Simulation summary

According to DD-r2SCANH with spin-orbit coupling, zinc-blende ZnSe (space group F-43m) (on the r2SCAN structure) has a theoretical band gap of 2.68 eV. In experiments on it, the band gap is 2.58 eV (298 K, direct).
According to HSE06+D3, Ba(IO3)2·H2O (space group C2/c) has a formation energy of -1.08 eV/atom. As measured, it has a formation enthalpy of -1322 kJ/mol for BaH2I2O7, or -1.142 eV/atom (compiled standard thermodynamic table).
At the r2SCAN+D3 level, LiH (space group Fm-3m) (remark: of the electrons alone, at long wavelengths) shows a refractive index of 1.99 and a birefringence of 0.000. Measurements on it find a refractive index of 1.9 (prism indices at 436-589 nm extrapolated to infinite wavelength).
According to HSE06+D3, Heusler Ni2HfAl has a lattice constant a of 5.969 Å. In experiments on Ni2HfAl (Fm-3m), a = 6.081 Å (Cu2MnAl type).
At the PET-OMat (a learned potential that was trained on PBE), at its own relaxed structure and not DFT's level, B2 ZrIr shows a formation energy of -0.79 eV/atom.
At the PBE0 level, full-Heusler Ru2TiSi shows a theoretical band gap of 1.34 eV. When it is measured, the band gap is 0.24 eV (polycrystal).
According to r2SCAN+rVV10, double perovskite Ca2AlTaO6 has a cohesive energy of 6.79 eV per atom.
According to LC-ωPBE, Pb7O4(BO3)Br3 (space group C2/c) (r2SCAN-optimized structure) has a theoretical least direct gap of 7.48 eV.
At the LAK level, alpha-BeH2 shows an isotropic shear modulus of 24.6 GPa, an isotropic Young's modulus of 56.0 GPa, an isotropic Poisson's ratio of 0.137, an elastic constant C11 of 47.0 GPa, an elastic constant C12 of 2.5 GPa and an elastic constant C13 of 3.4 GPa.
According to optB86b-vdW, L12 NbRh3 has an elastic constant C33 of 424 GPa, an elastic constant C44 of 191 GPa and an elastic constant C66 of 191 GPa.
At the r2SCANh level, β-SiC (remark: of the electrons alone, at long wavelengths) shows a refractive index of 2.51 and a birefringence of 0.000. As measured, it has a refractive index of 2.65 (cubic, at 589 nm). As measured, SiC (phase not stated) has a size of the birefringence of 0.043 (single crystal, at 589 nm).
At the DFT-r2SCAN level, Ba2GdNbO6 double perovskite (space group I4/m) shows a spin moment of Gd of 6.84 μB.
According to BLYP, demicheleite-(Br) (BiSBr) (remark: it relaxed far from the starting structure) has a formation energy of -0.54 eV/atom. Experimentally, BiSBr (Pnma) has a formation enthalpy of -168.2 kJ/mol (powder, 298 K, decomposition pressure measurements).
At the HSEsol level, Si2ON2 (space group Cmc2_1) shows a bulk modulus of 141 GPa.
According to DFT-PBEsol, scheelite SrWO4 has a volume of 14.4 Å³/atom.
At the r2SCAN+D3 level, η-AuSn4 (space group Ccce) shows a formation energy of 0.00 eV/atom. In experiments on AuSn4 (η, Aea2), the formation enthalpy is -38.7 kJ/mol (273 K).
According to OFR2, Ag8SnSe6 (space group Pmn21) has a lattice constant a of 7.999 Å, a lattice constant b of 7.733 Å and a lattice constant c of 10.894 Å. As measured, Ag8SnSe6 (Pmn21) has a = 11.07 Å (β', 298 K, on the paper's own axes).
According to PBE0, B1 PbSe (structure relaxed with r2SCAN+rVV10) has a theoretical least direct gap of 1.27 eV. In experiments on it, the smallest direct gap is 0.29 eV (rocksalt, 300 K, direct).
At the revPBE level, Fe3P (space group I-4) shows a spin moment of Fe of 2.31 μB. Experiment gives Fe3P (I-4) an ordered moment of 1.84 μB (Fe3P type, for Fe, Fe(II) site, neutron diffraction).
At the BEEF-vdW level, B1 KF (remark: without LO-TO splitting) shows a highest zone-center phonon frequency of 160 cm-1. When KF (Fm-3m) is measured, the highest zone-centre phonon is 185.8 cm⁻¹.
At the BEEF-vdW level, PbTaSe2 (space group P-6m2) shows a net magnetic moment of 0.00 μB/atom.
At the optB88-vdW level, Ni2TiSn (space group Fm-3m) shows a net magnetic moment of 0.00 μB/atom.
At the revPBE+D3 level, Cs2CuCl4 (space group Pnma) (remark: in its own antiferromagnetic order) shows a net magnetic moment of 0.00 μB/atom. In the lab, Cs2CuCl4 (I4/mmm) shows a saturation moment per atom of 0.1457 μB (along c, 2 K, magnetometry).
At the AM05 level, V2AlC MAX phase (space group P63/mmc) shows a bulk modulus of 185 GPa. In the lab, it shows a bulk modulus of 201 GPa (MAX phase).